{"compound": "AlBN2", "space_group": "No. 156", "system": "10 GPa", "method": "GW (G₀W₀@PBE)", "calculated band gap [eV]": 5.36}
{"compound": "Al4N3F3", "space_group": "No. 5", "system": "(001)-plane biaxial strain: -2%", "method": "HSE06@PBE", "calculated band gap [eV]": 4.39}
{"compound": "Na8Ti3SnO12", "space_group": "No. 5", "method": "PBE+U", "calculated band gap [eV]": 3.32}
{"compound": "Mg5ZnO6", "space_group": "No. 65", "method": "r²SCANh", "calculated band gap [eV]": 4.48}
{"compound": "WMo3S7Se", "space_group": "No. 156", "method": "vdW-DF-C09", "calculated band gap [eV]": 0.58}
{"compound": "ZnCdGeSiO6", "space_group": "No. 146", "system": "+3% [0001] uniaxial strain", "method": "r2SCAN", "calculated band gap [eV]": 2.97}
{"compound": "AsCl3", "space_group": "No. 19", "system": "-1% [001] uniaxial strain", "method": "r²SCAN+D3(BJ)", "calculated band gap [eV]": 4.15}
{"compound": "TaNbO5", "space_group": "No. 31", "method": "r2SCAN", "calculated band gap [eV]": 2.52}
{"compound": "ZrTa2NbN4", "space_group": "Cmmm", "system": "at 3 GPa", "method": "PW91", "calculated band gap [eV]": 0.00}
{"compound": "Ti3MoS7Se", "space_group": "No. 156", "system": "+3.6% [11-20] uniaxial strain, lateral dimensions fixed", "method": "GFN1-xTB (tight binding)", "remark": "doubtful: it relaxed to a cell whose proportions differ from the given one's by over 8%", "calculated band gap [eV]": 0.00}
{"compound": "ZrMoGeSi3", "space_group": "Amm2", "system": "-1.5% uniaxial strain along [100]", "method": "PBEsol", "calculated band gap [eV]": 0.00}
{"compound": "Cs2Sn2Cl3Br3", "space_group": "Pmm2", "system": "+2.4% biaxial strain in the (001) plane", "method": "HSE06", "calculated band gap [eV]": 1.58, "measured": "unstrained CsSnCl1.5Br1.5 (alloy, Pm-3m): band gap 2.26 eV (diffuse reflectance)"}
{"compound": "BaCaTi2O6", "space_group": "No. 25", "system": "+4.5% [010] uniaxial strain, lateral dimensions fixed", "method": "LDA", "calculated band gap [eV]": 1.83}
{"compound": "rhombohedral Ba2BiTaO6", "system": "(0001)-plane biaxial strain: +1%", "method": "HSE06@PBE", "calculated band gap [eV]": 3.66, "measured": "Ba2BiTaO6 (R-3): band gap 3.2 eV (film, 40 nm, optical absorption)"}
{"compound": "BaTiO3", "space_group": "Amm2", "system": "at 10 GPa", "method": "rSCAN", "calculated band gap [eV]": 2.31, "measured": "BaTiO3 (tetragonal, P4mm) at ambient pressure: band gap 3.3 eV"}
{"compound": "Ti3CN2", "space_group": "No. 164", "method": "PW91", "calculated band gap [eV]": 0.00}